First-principles data

| Formula | Space group | Functional | Remark | Result | experiment |
|---|---|---|---|---|---|
| Hf2CuSi4 | Cmcm | r²SCAN | - | volume 15.5 Å³ per atom | - |
| DyNiAl | P-62m | r²SCAN | 4f moments left out | net moment 0.00 μB per atom | saturation moment per atom = 2 μB (Fe2P type, polycrystal, 4 K, vibrating sample magnetometer) |
| Cu4 Dy3 Ge4 | Immm, no. 71 | r²SCAN | 4f moments left out | net moment 0.00 μB per atom | - |
| HfN on nitride planes Al·Al·Al·Ga·Ga·Ga·Al·Al·Ga·Ga·Ga on GaN at +0% strain, In in channel plane 5 | - | LDA | planes in order from the GaN | sheet density 17.1 10¹²/cm²; mean barrier height 0.964 eV; least buckling of a nitride plane 0.55 Å; depth of the electron gas 9.55 Å; subband splitting 0.850 eV | - |
| Pd5 S1 Sn1 | P4/mmm, no. 123 | PBEsol | - | volume 15.5 Å³ per atom | - |
| As1 Cl14 Ge2 Na1 | P-31c, no. 163 | vdW-DF-cx | - | density 2.17 g/cm³; energy above competing phases 20 meV/atom | - |
| Ag1 Se2 Y1 | P2_12_12_1, no. 19 | r²SCAN | - | density 5.91 g/cm³; energy above competing phases 10 meV/atom; cohesive energy 4.44 eV/atom | density = 5.79 g/cm³ (orthorhombic, AgErSe2 type, X-ray density) |
| BaSi2 (barium disilicide) | P6/mmm, no. 191 | PBE | - | energy of formation -0.34 eV per atom | BaSi2 (Pnma): formation enthalpy = -140 kJ/mol (powder, Knudsen effusion vapour pressures) |